We ran r2SCAN on hexagonal Mg<sub>2</sub>Co<sub>3</sub>Si (P6<sub>3</sub>/mmc, No. 194) and found that its formation energy is -0.20 eV/atom.
We ran HSE06 on weberite-type Y<sub>3</sub>TaO<sub>7</sub> (C222<sub>1</sub>, No. 20) and found that its formation energy is -3.56 eV/atom.
When orthorhombic YAgSe<sub>2</sub> (P2<sub>1</sub>2<sub>1</sub>2<sub>1</sub>, No. 19) is calculated with r²SCAN+rVV10, the formation energy is -1.42 eV/atom.
We ran r2SCAN on NiSb2 (Pnnm) and found that its formation energy is -0.19 eV/atom. Experimentally, it has a formation enthalpy of -74.1 kJ/mol (ε).
We ran r2SCAN on orthorhombic calcium hafnium sulfide (Pnma, No. 62) and found that its formation energy is -2.04 eV/atom.
When hexagonal La<sub>2</sub>Al<sub>3</sub>Si (P6/mmm, No. 191) is calculated with r2SCAN, the formation energy is -0.64 eV/atom.
When tetragonal AgCuAl<sub>2</sub>Se<sub>4</sub> (I-42m, No. 121) is calculated with r2SCAN, the formation energy is -0.71 eV/atom.
When tetragonal SrAuIn<sub>3</sub> (I4mm, No. 107) is calculated with r2SCAN, the formation energy is -0.56 eV/atom.
We ran r2SCAN on rhombohedral Ga<sub>2</sub>Zr<sub>5</sub>N<sub>3</sub> (R-3m, No. 166) and found that its formation energy is -1.40 eV/atom.
We ran r2SCAN on tetragonal Ba<sub>4</sub>Sc<sub>3</sub>O<sub>10</sub> (I4/mmm, No. 139) and found that its formation energy is -3.03 eV/atom.
We ran r2SCAN on CsCl-type YMg (without spin polarization) and found that its formation energy is -0.11 eV/atom. When YMg (Pm-3m) is measured, the formation enthalpy is -25.2 kJ/mol (powder).
We ran r2SCAN on monoclinic CuAs<sub>2</sub> (P2<sub>1</sub>/c, No. 14) and found that its formation energy is -0.01 eV/atom.
We ran r2SCAN on triclinic Ca<sub>4</sub>Zr<sub>4</sub>Ge<sub>7</sub>O<sub>24</sub>(CO<sub>4</sub>) (P1, No. 1) and found that its formation energy is -2.61 eV/atom.
We ran HSE06 on monoclinic AgGaTeS (Cc, No. 9) and found that its formation energy is -0.49 eV/atom.
When orthorhombic divanadium pentoxide (Pnma, No. 62) is calculated with r²SCAN+D4, the formation energy is -2.49 eV/atom. Measurements on V2O5 (Pmmn) find a formation enthalpy of -370.6 kcal/mol (298.15 K).
When Sr2OF2 (P42/mcm) is calculated with r²SCAN+rVV10, the formation energy is -3.53 eV/atom.